Simulation summary

Crystal & Space group & lab value & Theory & Band gap by QSGW with the vertex [eV] & Least direct gap by QSGW with the vertex [eV] \\
\hline
rhombohedral InSbTe$_3$ & R3m, No. 160 & - & QSGW with the vertex & 0.30 & 0.86 \\
rhombohedral CaZnC$_2$O$_6$ & R$\bar{3}$, No. 148 & - & QSGW with the vertex & 8.64 & 9.60 \\
trigonal Mg$_2$CaN$_2$ & P$\bar{3}$m1, No. 164 & band gap = 3.2 eV (trigonal P-3m1, powder, 300 K, diffuse reflectance) & QSGW with the vertex & 4.00 & 4.00 \\
Al2BiP & P-4m2 & - & QSGW with the vertex & 0.97 & 1.06 \\
trigonal Si$_3$TeS$_2$ & P3m1, No. 156 & - & QSGW with the vertex & 0.11 & 0.12 \\
β-quartz SiO$_2$ & - & SiO2 (P42/mnm): optical gap = 8.75 eV (single crystal, 290 K, optical absorption threshold); SiO2 (phase not stated): band gap = 9.0 eV (300 K) & QSGW with the vertex & 10.58 & 10.77 \\
orthorhombic MgGeN$_2$ & - & MgGeN2 (Pna21): band gap = 4.28 eV (film, optical transmittance) & QSGW with the vertex & 5.18 & 5.18 \\
Mg3ZnTe4 & P-43m & - & QSGW with the vertex & 3.51 & 3.51 \\
monoclinic Ga$_2$MgTe$_2$Se$_2$ & C2, No. 5 & - & QSGW with the vertex & 2.95 & 2.95 \\
monoclinic Bi$_2$Ba$_2$O$_5$ & P2$_1$/c, No. 14 & - & QSGW with the vertex & 4.11 & 4.11 \\
orthorhombic CaTiO3 & Pnma & band gap = 3.62 eV, smallest direct gap = 3.5 eV (orthorhombic perovskite, Gamma-Gamma, approximate) & QSGW with the vertex & 4.76 & 4.76 \\
monoclinic In$_3$AsSe$_3$ & Cm, No. 8 & - & QSGW with the vertex & 1.26 & 1.28 \\
orthorhombic GeS & - & band gap = 1.56 eV (orthorhombic layered alpha-GeS, 300 K, optical absorption), smallest direct gap = 1.59 eV (single crystal, 295 K, photoreflectance) & QSGW with the vertex & 1.92 & 1.96 \\
tetragonal ZnNaAs & P4/nmm, No. 129 & - & QSGW with the vertex & 1.60 & 1.60 \\
In4Sn3O12 & P-1 & In4Sn3O12 (R-3): optical gap = 3.5 eV (rough estimate from transmission spectrum, degenerate n-type sputtered film, optical transmission) & QSGW with the vertex & 4.08 & 4.12 \\
tetragonal BeZnO$_2$ & I$\bar{4}$2d, No. 122 & - & QSGW with the vertex & 6.20 & 6.20 \\